DFT results

Ir8Ni3 [C2/m] | optB88-vdW | N(E) within ~0.4 eV of E<sub>F</sub>: 1.208 states/eV per atom
Pb<sub>5</sub>S<sub>2</sub>SeTe<sub>2</sub> [I4mm], biaxially strained by +2.4% in the (110) plane | LAK | electron effective mass: 1.38 m_0
C<sub>10</sub>H<sub>10</sub>O<sub>4</sub>Se<sub>2</sub> [P-1], same cell size and shape as C<sub>10</sub>H<sub>10</sub>O<sub>4</sub>S<sub>2</sub> | HSE06+D3 | computed electronic band gap: 3.71 eV
In3GaAs3Sb [Amm2] | SOGGA11 | bulk elastic modulus: 54 GPa
Sn<sub>3</sub>Si<sub>2</sub>GeN<sub>8</sub> [Cm], 5 GPa | MVS | harmonic mean of the directional hole effective masses: 0.720 m_0
L12 TiIr3 [Pm-3m] | r²SCAN | unit-cell edge length a: 3.851 Å | crystal density: 18.16 g/cm3 | mean nearest-neighbour distance: 2.723 Å | shortest Ir–neighbor distance in the first coordination shell: 2.723 Å | d<sub>max</sub> from Ir to its first coordination shell: 2.723 Å [expt.: a = 3.858 Å (diffraction)]
cubic Si<sub>3</sub>N<sub>4</sub> | TM | strong optical absorption onset E<sub>onset</sub> at 10 μm⁻¹: 5.843 eV | reflectance (589 nm): 15.96 % | refractive index at 589 nm: 2.331 | optical constant k at λ = 589 nm: 0.000 | refractive index at 193 nm: 3.031 | optical constant k at λ = 193 nm: 0.344 [expt.: Si3N4 (amorphous): refractive index 2 (transparent range)]
ScAl3BN5 [Cm] | PET-OMat-S (machine-learned potential) | lowest optical-branch frequency at the BZ center (negative for an imaginary mode): -250.4 cm⁻¹
Co3CuAl4 [P4/mmm], +2.4% uniaxial strain along [100] | r²SCAN | c-axis lattice parameter: 11.57 Å | crystal density: 6.159 g/cm3 | mean nearest-neighbour distance: 2.466 Å | shortest Cu–neighbor distance in the first coordination shell: 2.553 Å | d<sub>max</sub> from Cu to its first coordination shell: 2.963 Å | strain averaged over the two transverse directions: -0.724 %
ScNbO<sub>4</sub> [Cmmm], uniaxially strained by +1.6% along [100], zero transverse strain | GGA-PBEsol | lowest optical-branch frequency at the BZ center (negative for an imaginary mode): -99.63 cm⁻¹ | ε<sub>∞</sub> (isotropic average): 5.863 | zero-frequency electronic refractive index (directional average): 2.421
YNi<sub>2</sub>Zn [Pmma] | HSE | N(E) within ~0.2 eV of E<sub>F</sub>: 0.412 states/eV per atom
Nb2W7 [P-3m1] | SCAN | computed electronic band gap: 0.00 eV
HfTi<sub>4</sub>Te<sub>10</sub> [P-3m1] | LDA | computed electronic band gap: 0.00 eV
Sc<sub>2</sub>SnSb [Cmcm] | HSE | computed electronic band gap: 0.00 eV
Mg<sub>5</sub>HgS<sub>4</sub>Se<sub>2</sub> [P3m1] | B1WC | computed electronic band gap: 2.22 eV
EuNi<sub>4</sub>Sb<sub>2</sub> [R-3m] | MACE-MPA-0 (machine-learned potential) | mean atomic volume: 17.8 Å^3/atom